Computed values

Within PET-OMat-S (machine-learned potential), Na2GeWSe6 (R3) (remark: without LO-TO splitting) is found to have a highest Γ-point phonon frequency of 253 cm^-1.

GeSi5N8 (Pm) was studied in GFN1-xTB (tight binding) (remark: without LO-TO splitting), where its highest Γ-point phonon frequency equals 858 cm^-1.

SbGaAsN (I2_12_12_1) was studied in PET-OMat-S (machine-learned potential) (remark: without LO-TO splitting), where its highest Γ-point phonon frequency equals 595 cm^-1.

PbZn4Se5 (I4/mmm) was studied in PET-OMat-S (machine-learned potential) (remark: without LO-TO splitting), where its highest Γ-point phonon frequency equals 188 cm^-1.

zinc-blende gallium arsenide (+4.5% shear strain between [110] and [001]) was studied in GFN1-xTB (tight binding) (remark: without LO-TO splitting), where its highest Γ-point phonon frequency equals 222 cm^-1. Experiment gives unstrained GaAs (F-43m) a highest zone-centre phonon of 269.1 cm⁻¹ (polycrystal, 295 K, micro-Raman).

Within DFT (PBE), delta-titanium hydride (Fm-3m) (-0.75% biaxial strain in the (110) plane) (remark: without LO-TO splitting) is found to have a highest Γ-point phonon frequency of 1308 cm^-1.

Within Stillinger-Weber (force field), CdHgSe2 (P-4m2) (-4.5% biaxial strain in the (001) plane, other dimensions held) (remark: without LO-TO splitting) is found to have a highest Γ-point phonon frequency of 264 cm^-1.

Within DFT (PBEsol), Zn2SeTe (P3m1) (remark: without LO-TO splitting) is found to have a highest Γ-point phonon frequency of 212 cm^-1.

Within DFT (PBEsol), LaLi (Pm-3m) (remark: without LO-TO splitting) is found to have a highest Γ-point phonon frequency of 311 cm^-1.

Within CHGNet 0.3.0+D3(BJ) (machine-learned potential), CdHgS2 (P-4m2) (remark: without LO-TO splitting) is found to have a highest Γ-point phonon frequency of 319 cm^-1.

Within DFT (PBEsol), α-cristobalite silica (P4_12_12) (remark: without LO-TO splitting) is found to have a highest Γ-point phonon frequency of 1184 cm^-1. Experimentally, SiO2 (P41212) has a highest zone-centre phonon of 1196 cm⁻¹ (powder, infrared spectroscopy).

Within PET-MAD-S 1.6 (machine-learned potential), Tl4Ga4Se6TeS (Amm2) (remark: without LO-TO splitting) is found to have a highest Γ-point phonon frequency of 324 cm^-1.

Within DFT (PBE), B2 TiCo (Pm-3m) (remark: without LO-TO splitting) is found to have a highest Γ-point phonon frequency of 229 cm^-1.

Within MACE-MPA-0 (machine-learned potential), Ti2NiZn (P4/mmm) (remark: without LO-TO splitting) is found to have a highest Γ-point phonon frequency of 232 cm^-1.

Ge3Pb2C3 (P3m1) was studied in PET-OMat-S (machine-learned potential) (remark: without LO-TO splitting), where its highest Γ-point phonon frequency equals 652 cm^-1.

Sr2PbSnO6 (P4/mmm) was studied in MACE-MPA-0 (machine-learned potential) (remark: without LO-TO splitting), where its highest Γ-point phonon frequency equals 678 cm^-1.

Within DFT (PBE), Ge2AlTaO6 (P4/mmm) (remark: without LO-TO splitting) is found to have a highest Γ-point phonon frequency of 775 cm^-1.

SiGe (P6_3mc) (-1.5% biaxial strain in the (0001) plane) was studied in GFN1-xTB (tight binding) (remark: without LO-TO splitting), where its highest Γ-point phonon frequency equals 461 cm^-1. When Si0.5Ge0.5 (diamond-type random alloy, Fd-3m) is measured, the highest zone-centre phonon is 490 cm⁻¹ (film, 300 K, Raman scattering).

SrCl2 (strontium chloride) (Pnnm) (on the lattice of CaCl2) was studied in SevenNet-0 (machine-learned potential) (remark: without LO-TO splitting), where its highest Γ-point phonon frequency equals 243 cm^-1.

Within MEAM (force field), CuAu-type PtNi (remark: without LO-TO splitting) is found to have a highest Γ-point phonon frequency of 240 cm^-1.

Within DFT (PBE), cubic perovskite strontium hafnate (+1.6% uniaxial strain along [110]) (remark: without LO-TO splitting) is found to have a highest Γ-point phonon frequency of 569 cm^-1.

Within PBE+D3(BJ), 1T-titanium diselenide (+1% biaxial strain in the (0001) plane) (remark: without LO-TO splitting) is found to have a highest Γ-point phonon frequency of 306 cm^-1.

Mg3CoF8 (Cmmm) was studied in MACE-MPA-0 (machine-learned potential) (remark: without LO-TO splitting), where its highest Γ-point phonon frequency equals 486 cm^-1.

Cd2HfO4 (Pbam) was studied in DFT (r2SCAN) (remark: without LO-TO splitting), where its highest Γ-point phonon frequency equals 656 cm^-1.